| crystal | space group | system | method | remark | result | experiment |
|---|---|---|---|---|---|---|
| SrBe15O16 | P3 | - | r²SCAN | - | atomic volume 7.9 Å^3/atom | - |
| LiCa4GaAs4 | P2_1 | - | r²SCAN | - | theoretical lowest direct bandgap 1.44 eV | - |
| C54 niobium disilicide | Fddd | - | r²SCAN | - | atomic volume 14.7 Å^3/atom | NbSi2 (P6222): volume = 14.60 Å³/atom (diffraction) |
| VRuP | F-43m | - | r²SCAN | - | bulk modulus K 216 GPa | - |
| YHf2N3 | I4/mmm | - | r²SCAN | - | calculated density 10.84 g cm⁻³; formation energy ΔEcp relative to the most competing phases 82 meV per atom; cohesive energy per atom 7.08 eV atom⁻¹; N(EF) 0.23 per eV per atom | - |
| LaY2Ta3O12 | C2/c | - | r²SCAN | - | calculated density 7.58 g cm⁻³; formation energy ΔEcp relative to the most competing phases 15 meV per atom; cohesive energy per atom 7.43 eV atom⁻¹ | - |
| ZnNi3O2(SeO3)2 | R-3m | - | r²SCAN+U | - | magnetization M 0.00 μB/atom | - |
| TaVO4 | I41md | - | r²SCAN+U, with HSE06's ε∞ | - | frequency of the highest optical mode at the Γ point (LO–TO splitting included) 853 cm⁻¹; highest principal index of refraction 2.28 | - |
| Heusler Ru2TiSn | - | temperature: 300 | r²SCAN+rVV10 | - | c-axis phonon thermal conductivity κph at T = 300 K (Boltzmann transport equation, r²SCAN meta-GGA) 21.08 W/m·K; relative increase in κph at T = 300 K with all elements monoisotopic (r²SCAN including dispersion forces) 23.8 % | - |
| GeBrCl2 | P4/mmm | - | r²SCAN+rVV10 | - | ωp (E ∥ a) 3.24 eV; b-axis plasma frequency 3.24 eV; unscreened plasma frequency along c 4.16 eV; ωp (maximum over directions) 4.16 eV | - |
| (103)-oriented AgSn3 surface | Pmmm | - | r²SCAN | perhaps lowered by a distortion | surface energy γ 0.32 J m⁻² | - |
| CdZnGe2AsP3 | P1 | wavelength: 670, thickness: 2000, diameter: 20, bias: 3, gap: HSE06, bands: semilocal | HSE06, with r²SCAN's spin-orbit correction | - | theoretical photodiode band gap 1.58 eV | - |
| BeP2 | P21/c | - | r²SCAN | - | theoretical energy band gap 1.23 eV | - |
| pyrite-type cadmium peroxide | - | - | PBEsol | - | ΔHf -0.57 eV atom⁻¹ | - |
| titanium nitride fluoride (TiNF) | Pmmn | - | r²SCAN+rVV10 | - | ΔHf -2.52 eV atom⁻¹ | - |
| Sc31N32 | Pm-3m | - | r²SCAN | - | bulk modulus K 206 GPa | - |